crystal, space group, method, atomic volume [Å³/atom], expt.
L12 Ni3Ge, -, SevenNet-l3i5 (machine-learned potential), 11.3, -
TaRh2Ni, I4/mmm, DFT-r2SCAN, 13.9, -
SnSO5, C2/c, WC, 13.3, -
Ta, Fd-3m, DFT-r2SCAN, 18.6, Ta (P-421m): volume 18.41 Å³/atom (diffraction)
MgZn2Hg2S3Se2, C2, PET-OMat-S (machine-learned potential), 24.7, -
Lu4S5O3, Cm, r²SCAN+D4, 18.6, -
intermetallic RhAu2Zn3, P4/mmm, DFT-r2SCAN, 14.9, -
intermetallic Co2CuAgAl4, C222, MS-B86bl, 13.1, -